{"formula": "wurtzite AsB", "xc": "DFT-PBEsol", "cell volume per atom [Å^3/atom]": 13.6, "experiment": "AsB (F-43m): volume = 13.63 Å³/atom (diffraction)"}
{"formula": "CdPt2Sc", "sg": "I-4m2", "xc": "MACE-MPA-0 (machine-learned potential)", "cell volume per atom [Å^3/atom]": 17.4}
{"formula": "InGaNAs", "sg": "R3m", "case": "-1% biaxial strain in the (0001) plane", "xc": "r2SCAN+D4", "cell volume per atom [Å^3/atom]": 18.6}
{"formula": "CrNaS4Ti", "sg": "Cm", "case": "under an applied pressure of 2.5 GPa", "xc": "DFT-PBEsol", "cell volume per atom [Å^3/atom]": 18.5}
{"formula": "AsCaNNi", "sg": "P4/nmm", "xc": "DFT-PBEsol", "cell volume per atom [Å^3/atom]": 14.5}
{"formula": "Cd3Cu3S2Se4", "sg": "P-3m1", "xc": "DFT-PBEsol", "cell volume per atom [Å^3/atom]": 18.2}
{"formula": "As2CaSrZn", "sg": "Cmc21", "case": "ε_biax = +0.8% in the (100) plane", "xc": "DFT-PBEsol", "cell volume per atom [Å^3/atom]": 24.6}
{"formula": "BeZnSeTe", "sg": "Pmm2", "case": "+2.4% uniaxial strain along [001]", "xc": "PET-MAD-S 1.6 (machine-learned potential)", "cell volume per atom [Å^3/atom]": 22.8}
{"formula": "ordered Ba0.5Ca0.5Ag2S2", "sg": "C2/m", "xc": "DFT-r2SCAN", "cell volume per atom [Å^3/atom]": 22.5}
{"formula": "CaLa2RhSr", "sg": "P4/mmm", "xc": "DFT-HSE06", "cell volume per atom [Å^3/atom]": 38.1}
{"formula": "zinc blende AlP", "case": "-1% [110] uniaxial strain", "xc": "PET-OMAD-S (machine-learned potential)", "cell volume per atom [Å^3/atom]": 20.4}
{"formula": "HfSnV", "sg": "I4/mmm", "xc": "HSE03", "cell volume per atom [Å^3/atom]": 19.1}
{"formula": "Ag2Rh3Sb", "sg": "P-3m1", "case": "ε_biax = -1.2% in the (0001) plane", "xc": "DFT-r2SCAN", "cell volume per atom [Å^3/atom]": 15.6}
{"formula": "Al2Zr", "sg": "P6/mmm", "xc": "DFT (LDA)", "cell volume per atom [Å^3/atom]": 17.3}
{"formula": "La2Mn2O3S2", "sg": "I4/mmm", "xc": "DFT-PBEsol", "remark": "not the ground state", "cell volume per atom [Å^3/atom]": 15.6}
{"formula": "CaAl2La", "sg": "Fm-3m", "xc": "BLYP", "cell volume per atom [Å^3/atom]": 28.1}